Calculated properties

Crystal, Space group, Case, expt., Theory, Remark, Result
CsPbI3, P4/mbm, -, -, LDA, doubtful: it includes the strain energy of another functional's geometry, energy relative to the Pnma structure 46.37 meV/atom
MoNb6, R-3, -, -, PET-OMAD-S (machine-learned potential), -, volume 17.2 Å³ per atom
SnCdZn2Ca2Ba, R3m, -, -, PET-OMAD-S (machine-learned potential), -, shear modulus (Hill average) 17.18 GPa; Young's modulus (Hill average) 43.45 GPa; elastic constant C11 67.27 GPa; elastic constant C12 21.66 GPa; elastic constant C13 20.83 GPa; elastic constant C33 32.89 GPa
Pd3Co, R-3m, -, "Co0.25Pd0.75 (alloy, Fm-3m): magnetic anisotropy constant 0.07 MJ/m³ (perpendicular film anisotropy Ku = MsHk/2, 50 nm sputtered film on MgO seed, nominal composition, approximate)", LDA, doubtful, magnetocrystalline anisotropy (positive for an easy axis) 0.189 meV/atom; magnetocrystalline anisotropy per volume (positive for an easy axis) 2.272 MJ/m³
Zr2P2Te, Immm, -, -, HSE06, -, theoretical band gap 0.00 eV
AgHfNbC, P2/m, -, -, r2SCAN, -, volume 15.9 Å³ per atom
ordered Sn0.5Ge0.5S0.5Se1.5, P2_1/m, +3% (100) biaxial strain, -, HSE06+D3, -, theoretical band gap 1.01 eV
Ni5Al, P4/mmm, -, -, LDA, -, density of states within about 0.2 eV of the Fermi level 1.215 states/eV per atom; spin polarisation near the Fermi level -23.86 %; largest spin moment on one atom 0.409 μB
C26H12Se8, P-1, -, -, mBEEF, -, mean electron effective mass 3.35 electron masses
zinc-blende GaN, F-43m, -, GaN (P63mc): volume 11.52 Å³/atom (diffraction), PET-OMat-S+D3(BJ) (machine-learned potential), -, volume 11.5 Å³ per atom
Bi2CaO4, Fd-3m, -, -, PBEsol, -, bulk modulus 105 GPa
BiInAu2Ni, P3m1, -, -, MACE-MPA-0 (machine-learned potential), -, formation energy 0.03 eV per atom
C31H19N3, Cc, pressure: 4.5 GPa, -, LDA, -, mean electron effective mass 3.63 electron masses
PbSnCdSe3, I4mm, -, -, r2SCAN, -, formation energy -0.57 eV per atom
C22H8NiO6S12, P2_1/c, pressure: 1.5 GPa, -, rSCAN, doubtful, mean electron effective mass 1.78 electron masses
chalcopyrite ZnGeP2, -, -, volume 20.05 Å³/atom (diffraction), PBEsol, -, volume 19.7 Å³ per atom